Simulation summary

With LDA, we obtain for Y₇Ni₂TeSe (space group #44) (under uniaxial strain of +1% in the [001] direction) (remark: doubtful: the average over energy may be far from the value at the Fermi level itself, and can even change the other way) a density of states within about 0.4 eV of the Fermi level of 0.938 states/eV per atom. Calculations on NaAgO2 (space group Cmcm) with SevenNet-l3i5 (machine-learned potential) yield a shear modulus (Hill average) of 12.47 GPa, a Young's modulus (Hill average) of 33.65 GPa, a Poisson's ratio (Hill average) of 0.349, a longitudinal speed of sound in a polycrystal of 3.558 km/s, a transverse speed of sound in a polycrystal of 1.712 km/s and an elastic Debye temperature of 227.9 K. Calculations on orthorhombic cesium lead tribromide (space group #62) (under uniaxial strain of -1.6% in the [010] direction) with MGGAC yield an onset of strong absorption (10 per μm) of 4.575 eV, a reflectance at 589 nm of 10.64 %, a refractive index at 589 nm of 1.968, an extinction coefficient at 589 nm of 0.000, a refractive index at 193 nm of 1.856 and an extinction coefficient at 193 nm of 1.325. Calculations on KP₃O₈ (space group #12) with MACE-MPA-0 (machine-learned potential) yield a formation energy of -2.22 eV/atom. Calculations on AuSi₄As₂ (space group #12) with r2SCAN yield a density of states within about 0.2 eV of the Fermi level of 0.266 states/eV per atom. Calculations on α-NbO2 (space group I41/a) with r2SCAN yield an elastic constant C33 of 393.5 GPa, an elastic constant C44 of 91.99 GPa, a Poisson's ratio (Hill average) of 0.330, a longitudinal speed of sound in a polycrystal of 7.822 km/s, a transverse speed of sound in a polycrystal of 3.943 km/s and an elastic Debye temperature of 578.9 K. When NbO2 (I41/a) is measured, the C33 is 388 GPa (low-temperature phase (distorted rutile), single crystal, low temperature), the C44 is 94 GPa (295 K, ultrasonic velocities), the Poisson's ratio is 0.318 (tetragonal, 298 K, Hill average from single-crystal constants, ultrasonic pulse), the longitudinal speed of sound is 7.877 km/s (tetragonal, 298 K, Hill average from single-crystal constants, ultrasonic pulse), the transverse speed of sound is 4.069 km/s (tetragonal, 298 K, Hill average from single-crystal constants, ultrasonic pulse) and the Debye temperature is 596 K (low-temperature phase (distorted rutile), from elastic constants). With HSE06, we obtain for Ba₂GaO₃Br (space group #129) a calculated smallest direct gap of 3.564 eV and a hole mass (harmonic mean over directions) of 1.768 m_e. Calculations on Ni5TlP (space group P4/mmm) with LDA yield a density of states within about 0.2 eV of the Fermi level of 0.244 states/eV per atom.